Cu4 Ti3 (I4/mmm), -0.5% uniaxial strain along [001] by HSE06 → average DOS within approximately ±0.2 eV of the Fermi level 0.304 states/eV per atom, DOS spin polarization near EF -4.47 %, maximum atom-resolved spin moment 0.562 μB, energy difference ΔE with respect to the unstrained lattice 0.195 meV/atom, uniaxial stress (tension positive) -0.710 GPa [experiment: unstrained Cu4 Ti3 (I4/mmm): ordered moment 0.17 μB (single crystal, for Ti, 5 K, single-crystal neutron diffraction)]
TaB2 (Pmmn) by TM → average DOS within approximately ±0.2 eV of the Fermi level 0.478 states/eV per atom
Ru2AlSi (Fm-3m) by mTASK → average DOS within approximately ±0.2 eV of the Fermi level 0.359 states/eV per atom, average electron speed at the Fermi level 7.283 10⁵ m/s
Al5P3NSb (R3m) by TASK → average DOS within approximately ±0.2 eV of the Fermi level 0.093 states/eV per atom
N4 Ru3 W1 (Pmm2) by PBEsol → average DOS within approximately ±0.2 eV of the Fermi level 0.616 states/eV per atom
Hf1 In4 Ta1 (P4/mmm), -2% biaxial strain in the (001) plane by HSE06 → average DOS within approximately ±0.2 eV of the Fermi level 0.319 states/eV per atom, energy difference ΔE with respect to the unstrained lattice 11.71 meV/atom, avg. in-plane stress (+ = tension) -4.321 GPa
F1 Ti1 (R-3m) by r2SCAN+D3(BJ) (remark: doubtful: the average over energy may be far from the value at the Fermi level itself, and can even change the other way) → average DOS within approximately ±0.2 eV of the Fermi level 0.326 states/eV per atom, average electron speed at the Fermi level 1.579 10⁵ m/s
Al1 Nb5 (Cmmm) by TM → average DOS within approximately ±0.2 eV of the Fermi level 0.903 states/eV per atom
Ga1 Lu2 Ni2 (Immm) by PBEsol → average DOS within approximately ±0.2 eV of the Fermi level 0.619 states/eV per atom, Voigt–Reuss–Hill shear modulus 45.11 GPa, VRH Young's modulus 119.3 GPa, isotropic Poisson ratio (VRH) 0.322, polycrystalline P-wave velocity 4.033 km/s, transverse wave speed cT in a polycrystalline solid 2.067 km/s
Ge2 La1 Ni2 Ti1 (P-3m1) by HSEsol+SOC → average DOS within approximately ±0.2 eV of the Fermi level 0.406 states/eV per atom
CsCl-type VRu by GW (G0W0 from PBEsol) → average DOS within approximately ±0.2 eV of the Fermi level 1.681 states/eV per atom, average electron speed at the Fermi level 2.650 10⁵ m/s
BaMgCu2P2 (P-3m1), +1% biaxial strain in the (11-20) plane by BEEF-vdW → average DOS within approximately ±0.2 eV of the Fermi level 0.083 states/eV per atom, energy difference ΔE with respect to the unstrained lattice 1.553 meV/atom, avg. in-plane stress (+ = tension) 1.297 GPa